DFT results

crystal  symmetry  system  theory  remark  result  measured
Sc2NSe  No. 194  -  G0W0@r2SCAN  -  hot-electron lifetime at 2 eV (G0W0) 4.0 fs; G₀W₀ IMFP for 2 eV electrons 1.4 nm; G₀W₀ IMFP for 5 eV electrons 0.3 nm; τh at 2 eV (G₀W₀) 14.3 fs; hole λ_inel (2 eV, G₀W₀) 7.0 nm  -
chromium zirconium vanadium oxide (CrZrV2O6)  No. 146  -  r²SCAN  -  energy change from FM to the most stable non-FM ordering -45 meV per magnetic atom  -
monoclinic WO3(100) surface  No. 14  -  r2SCAN+U  -  surface energy 0.93 J/m²  -
palladium boride (Pd2B)  No. 58  spin-orbit: if heavy  anisotropic Eliashberg theory in r2SCAN  -  r2SCAN superconducting critical temperature from the anisotropic Eliashberg equations with any spin–orbit coupling (SOC) correction applied 0.0 K  -
ilmenite-type SnMgO3  -  -  DD-RSH-CAM with spin-orbit coupling  -  offset of the lowest direct gap above the band gap calculated with DD-RSH-CAM 0.22 eV  -
zirconium beryllium boride (Zr4BeB7)  No. 191  -  phonons alone in r2SCAN, at 300 K  -  r2SCAN electron mean free path at 300 K, including any spin-orbit correction 22.3 nm; phonon-limited electrical resistivity at 300 K 7.72 micro-ohm cm  -
thulium nickel germanide (Tm2NiGe6)  No. 64  -  r²SCAN  -  B0 101 GPa  -
Cu2Ge3As2Te2  Pc  wavelength: 1064, thickness: 10  r2SCAN+rVV10, for the best-conducting or the mean polarisation  above a zero of ε1 at 1.50 eV that is too damped to count  lowest plasmon energy ħω_p (highest-conductivity or averaged polarization) 16.48 eV  -
Pt-Au-Ga compound Pt2Au4Ga  No. 123  -  r2SCAN, from the Fermi surface  -  mean plasma energy ħω_p 7.64 eV  -
BiBaO2I  No. 62  gap: G0W0, wavelength: 193, period: 100, width: 30, height: 150  r2SCAN with the gap of G0W0@r2SCAN, with independent particles  -  thin-film refractive index (n) at λ = 193 nm 2.73; optical constant k of the film at 193 nm 1.28  -
Zn2Be49Pt12HfLu3Li5  No. 25  -  r²SCAN  -  heat of formation -0.48 eV atom⁻¹  -
LiCuO2  I41/amd  -  r2SCAN+U with the gap of HSE06, with independent particles  -  optical constant k of the film at 365 nm 2.96; thin-film refractive index (n) at λ = 365 nm 2.57  -
SnTl4Te2Se  No. 140  -  r2SCAN+rVV10  -  G-modulus 15 GPa; Young's modulus E 39 GPa  -
Sr4Sb2Te  I-42d  temperature: 300  Boltzmann equation in r2SCAN+rVV10  -  directionally averaged lattice thermal conductivity κL at 300 K from the r2SCAN phonon BTE 1.58 W m-1 K-1; minimum principal component of κph(300 K) from the BTE at the r²SCAN level 1.54 W m-1 K-1; κL anisotropy (max/min) at 300 K from the r²SCAN phonon BTE 1.08; mean relative phonon linewidth at 300 K (BTE, r2SCAN) 1.41 %; coherence fraction κC/(κP + κC) at 300 K from r2SCAN BTE calculations 13.99 %  -
Ba-Cd-Al compound BaCd4Al2  No. 139  -  r2SCAN, for the best-conducting or the mean polarisation  -  lowest plasmon energy ħω_p (highest-conductivity or averaged polarization) 8.93 eV  -
tantalum nitride (Ta5N6)  No. 193  -  r²SCAN  -  B0 309 GPa  bulk modulus 287 GPa (powder, synchrotron XRD in a diamond anvil cell to 41 GPa)
TeS2O8  No. 15  -  r2SCAN+rVV10  -  volumetric mass density 3.61 g cm⁻³; cohesive energy per atom 4.07 eV atom⁻¹  -
LaSi3N5  No. 19  -  HSE06  -  calculated direct gap Eg^dir 4.80 eV  optical gap 4.5 eV (as the onset of absorption, at an unstated temperature, by diffuse reflectance)
bismuth fluoride (BiF3)  No. 167  -  r²SCAN  -  volume per atom 23.1 Å^3/atom  BiF3 (Fm-3m): volume 12.10 Å³/atom (295 K, diffraction)
BeGeN2  No. 26  carriers: holes  PBEsol, with HSE06's band energies  -  hole mobility along the highest-mobility axis (full matrix elements) 270 cm²/(V s); μ(m*_DOS/m0)^(3/2) for holes 180 cm²/(V s); momentum relaxation time τm for holes 76 fs; thermopower magnitude at a hole density of 10¹⁸ cm⁻³ from the same model 460 μV/K; relative contribution of acoustic modes to the resistivity of holes, to the nearest 5% 25 %; HSE06 valence-band density-of-states mass 1.18 m_e  -
Ti-Zn-Sn compound TiZn2Sn  No. 123  (221) surface  r²SCAN  -  surface energy 1.09 J/m²  -
sodium copper oxide (Na4Cu2O3)  No. 63  -  r2SCAN+U  -  calculated bandgap energy 1.88 eV  -
magnesium vanadium fluoride (MgVF4)  No. 62  temperature: 300  Boltzmann equation in PET-OMat, on a structure that the potential relaxed and DFT didn't  -  proportion of lattice thermal conductivity due to interband phonon tunnelling at 300 K (Boltzmann transport, machine-learned interatomic potential) 6.00 %; fractional four-phonon scattering rate Γ4/Γ_tot of heat-carrying phonons at 300 K from the Boltzmann transport equation (BTE) using an ML interatomic potential 8.0 %; phonon mean free path at 50% cumulative lattice thermal conductivity at 300 K (BTE, machine-learning potential) 17.3 nm; MLIP lattice thermal conductivity in the a direction at 300 K from the phonon BTE 5.57 W m-1 K-1; MLIP-BTE κl ∥ b at 300 K 5.22 W m-1 K-1; c-axis κ_lat at 300 K from Boltzmann transport with a machine-learned force field 14.98 W m-1 K-1  -
strontium nickel antimonide (SrNi2Sb4)  No. 139  -  r²SCAN  -  heat of formation -0.26 eV atom⁻¹  -